Computed values

At the DFT (r2SCAN) level, vanadium on the chromium site in Cr4Ga in #87 (8.33% V) shows a lattice constant a of 6.411 Å, a lattice constant c of 2.901 Å, a mean distance from the doped site to its 14 nearest neighbours of 2.668 Å and a change in volume per atom of 1.116 %.
According to DFT (r2SCAN), calcium on the magnesium site (Ca(Mg)) in MgZn2Te3 in #4 (1 in 4) has a lattice constant a of 6.316 Å, a lattice constant b of 6.280 Å, a lattice constant c of 9.898 Å, a mean distance from the doped site to its 4 nearest neighbours of 2.977 Å and a change in volume per atom of 2.514 %.
According to DFT (r2SCAN), TaW2MoN4 in P-6m2 has a lattice constant a of 2.860 Å, a lattice constant c of 11.54 Å, a density of 14.23 g/cm³, a mean distance to the nearest neighbour of 2.181 Å and a shortest distance between two atoms of 2.157 Å.
At the DFT (r2SCAN) level, TaAl in P63/mmc shows a lattice constant a of 2.923 Å and a lattice constant c of 9.216 Å.
At the DFT (r2SCAN) level, gold on the silver site (Au(Ag)) (site 2 of 3) in Co5Ag3 in #156 (8.33% Au) shows a lattice constant a of 2.658 Å, a lattice constant c of 17.56 Å, a mean distance from the doped site to its 12 nearest neighbours of 2.777 Å and a change in volume per atom of 0.322 %.
At the hybrid DFT (HSE06) level, Bi substituting for In in AgInTe2 in I-42d (1 in 10) shows a lattice constant a of 6.550 Å, a lattice constant c of 12.92 Å, a mean distance from the doped site to its 4 nearest neighbours of 3.017 Å and a change in volume per atom of 1.242 %.
According to DFT (r2SCAN), YbAl2Si2 in P-3m1 has a lattice constant a of 4.137 Å, a lattice constant c of 6.775 Å, a density of 4.683 g/cm³, a mean distance to the nearest neighbour of 2.588 Å and a shortest distance between two atoms of 2.497 Å. In experiments on it, a = 4.156, c = 6.914 Å (powder, X-ray diffraction).
At the DFT (r2SCAN) level, indium on the zinc site (In(Zn)) (site 2 of 5) in Y2AuZn7 in #21 (1 in 21) (remark: doubtful: the k-mesh, or the interpolation on it, may be too coarse) shows a lattice constant a of 5.774 Å, a lattice constant b of 5.789 Å, a lattice constant c of 10.93 Å and a mean distance from the doped site to its 8 nearest neighbours of 2.773 Å.